DFT results

crystal  space group  theory  result  experiment
BeBrF  P21/c  r2SCAN+rVV10  electron mass (along c) 0.39 m_e; electron mass (along b) 0.45 m_e; electron mass (normal to the bc plane) 0.48 m_e  -
C5H6CoO4  P2/c, #13  r2SCAN+rVV10  elastic constant (C44) 5.3 GPa; elastic constant (C55) 15.7 GPa; elastic constant (C66) 9.7 GPa; elastic constant (C15) 11.1 GPa; elastic constant (C25) 5.4 GPa; elastic constant (C35) 6.2 GPa  -
In2PtK2O6  C2/m, #12  r²SCAN  electrons per atom (filled shells, In 5p) 0.7; band centre from the valence band top (filled shells, In 5p) -3.55 eV; electrons per atom (filled shells, O 2p) 5.0; band centre from the valence band top (filled shells, O 2p) -2.76 eV  -
SnPt7  Fm-3m, #225  r²SCAN  nearest neighbours (Pt–Pt) 2.82 Å; nearest neighbours (Pt–Sn) 2.82 Å  -
InCeSe2  R-3m, #166  r2SCAN+rVV10  electron density of states mass 15 m_e; effective density of conduction states at 300 K 1.5e+21 per cm³; distance to the next conduction band of its spin 0.00 eV; hole density of states mass 25 m_e; effective density of valence states at 300 K 3.2e+21 per cm³; distance to the next valence band of its spin 0.00 eV  -
Ti2MnAg2S6  P-31m, #162  r²SCAN  electron density of states mass 2.1 m_e; effective density of conduction states at 300 K 7.5e+19 per cm³; distance to the next conduction band of its spin 0.00 eV; hole mass 1.8 m_e; hole density of states mass 2.7 m_e; effective density of valence states at 300 K 1.1e+20 per cm³  -
TiK2Si6O15  P2_1, #4  HSE  theoretical band gap 5.45 eV  -
Ga4BaO7  P6_3/m, #176  r²SCAN  mean Bader basin volume (Ba) 24.8 Å³; mean Bader basin volume (Ga) 7.7 Å³; mean Bader basin volume (O) 13.7 Å³  -
gamma-tellurium dioxide  -  GW (G0W0 from r2SCAN)  theoretical least direct gap 5.00 eV; quasiparticle weight at valence top 0.77; quasiparticle weight at conduction bottom 0.81; theoretical band gap with spin-orbit coupling 4.68 eV; theoretical least direct gap with spin-orbit coupling 4.87 eV  TeO2 (alpha-TeO2 (paratellurite), P41212): smallest direct gap 3.79 eV (powder, diffuse reflectance spectroscopy); TeO2 (α, P41212): optical gap 3.75 eV
Cr2MnTeO8  Cmmm, #65  r2SCAN+U  gap slope with pressure 8.5 meV/GPa; theoretical gap slope with log volume -1.87 eV; theoretical least direct gap slope with log volume -1.95 eV; log moment slope with log volume 0.36; hydrostatic bulk modulus 219 GPa  -
PtRh  I4_1/amd, #141  r²SCAN  unscreened plasma energy of free electrons 7.99 eV; least unscreened plasma energy over polarisations 7.20 eV; plasmonic quality −ε1/ε2 at 633 nm 1.2; sunlight absorbed by an opaque piece 17 %; daylight through a 10 nm film 13 %; width of hyperbolic range 0.00 eV  -
ordered Zr0.5Ti1.5Fe  P4/mmm, #123  r²SCAN  mean Bader charge (Zr) -0.08 e; mean Bader charge (Ti) 0.96 e; mean Bader charge (Fe) -1.40 e  -
AlCuBa2F9  P2_1, #4  r2SCAN+U  theoretical least direct gap 2.58 eV  -
C10H5Ag2N3O4  Cc, #9  HSE  theoretical least direct gap 3.30 eV; theoretical band gap with spin-orbit coupling 3.23 eV  -
Pb2TcF8  C2/m  r²SCAN  mean field temperature 2.8 K; Curie Weiss temperature -5.1 K; magnon bandwidth 0.69 meV; fastest magnon speed 0.52 km/s; slowest magnon speed 0.04 km/s  -
SnZnAg2Te2S2  Fmm2, #42  r2SCAN+rVV10  bulk over shear modulus 3.67; longitudinal sound speed 3.63 km/s; transverse sound speed 1.62 km/s; mean sound speed 1.83 km/s; Debye temperature 182 K; minimum lattice thermal conductivity 0.43 W/(m K)  -
IrCuSn4  I4/mcm  r²SCAN  plasma frequency 2.36 eV; rms Fermi velocity 4.66 ×10⁵ m/s; resistivity times mean free path 46.1 ×10⁻¹⁶ Ω m²; lowest plasma frequency 1.98 eV; highest plasma frequency 2.99 eV; resistivity times mean free path along best axis 28.9 ×10⁻¹⁶ Ω m²  -
ZnAgZr2  P4mm, #99  r²SCAN  field gradient Vzz (Ag) -3.85 ×10²¹ V/m²; field gradient's asymmetry (Ag) 0.00; field gradient Vzz (Zn) -1.39 ×10²¹ V/m²; field gradient's asymmetry (Zn) 0.00; quadrupole coupling size (Zn) 4.10 MHz; highest NQR line (Zn) 1.23 MHz  -
In3Au4Ba  P4/mmm, #123  r²SCAN  states at the Fermi level 0.36 per eV per atom  -
FeCr4V5  P4/mmm, #123  r²SCAN  shear modulus 72.7 GPa; Young's modulus 185 GPa; Poisson ratio 0.27; density 6.78 g/cm³; hydrostatic bulk modulus 135 GPa; universal anisotropy index 0.69  -
Au7Mn  I4/mmm, #139  r²SCAN  colour CIELAB (L*) 82; colour CIELAB (a*) 6; colour CIELAB (b*) 10; colour CIELAB (C*) 12  -
AlCuBaP2  Cmme, #67  r²SCAN  field gradient Vzz (Ba) -1.81 ×10²¹ V/m²; field gradient's asymmetry (Ba) 0.46; quadrupole coupling size (Ba) 10.3 MHz; highest NQR line (Ba) 5.33 MHz; field gradient Vzz (Cu) -11.2 ×10²¹ V/m²; field gradient's asymmetry (Cu) 0.49  -
ordered Ba0.5Sr0.5Ge2  Immm, #71  r²SCAN  volume 27.1 Å³/atom  -
KLuSiS4  P21  r²SCAN  electron density of states mass 2.2 m_e; effective density of conduction states at 300 K 8.3e+19 per cm³; distance to the next conduction band 0.35 eV; hole mass 2.2 m_e; hole density of states mass 3.6 m_e; effective density of valence states at 300 K 1.7e+20 per cm³  -